| formula | symmetry | functional | remark | incompressibility [GPa] | expt. |
|---|---|---|---|---|---|
| Rh2Ni4In7Sn | Pm | PET-OMat-S (machine-learned potential) | - | 88 | - |
| GeBi2Sb2Te7 | P-3m1, #164 | LDA | - | 44 | - |
| W2Ru4IrPt | P1 | PET-MAD-S 1.6 (machine-learned potential) | - | 270 | - |
| NbW2 | Fd-3m | PET-OMAD-S (machine-learned potential) | - | 247 | - |
| Ca5Ga4Pb | P4/mmm, #123 | PET-OMat-S (machine-learned potential) | doubtful: it relaxed to a cell whose proportions differ from the given one's by over 8% | 36 | - |
| SrMoWS6 | C2/m, #12 | PET-OMAD-S (machine-learned potential) | - | 52 | - |
| Mg2GeO4 | I-42d, #122 | PBEsol | doubtful | 73 | Mg2GeO4 (olivine, Pnma): bulk modulus = 120 GPa (single crystal, 298 K, adiabatic) |
| VNi2S6 | C2/m | rVV10 | - | 45 | - |
| BaAg2GeS3Se | P2_1, #4 | PET-OMat-S (machine-learned potential) | - | 33 | - |
| V2NbGe2 | P4/mbm, #127 | MACE-MPA-0 (machine-learned potential) | - | 185 | - |
| Gd3Ga5O12 | Ia-3d, #230 | PET-OMat-S (machine-learned potential) | - | 151 | bulk modulus = 169 GPa (X-ray diffraction in a diamond-anvil cell to 10.2 GPa) |
| Cd3HgS2Se2 | R3m, #160 | PBEsol | - | 56 | - |
| NbCr5 | Cmmm | SevenNet-l3i5 (machine-learned potential) | - | 198 | - |
| Mo2WSi3C6 | P3m1 | PET-OMat-S (machine-learned potential) | - | 213 | - |
| LuScGa2O6 | P-3 | MACE-MPA-0 (machine-learned potential) | - | 166 | - |
| B6As5Sb | Pm, #6 | PET-OMat-S (machine-learned potential) | - | 119 | - |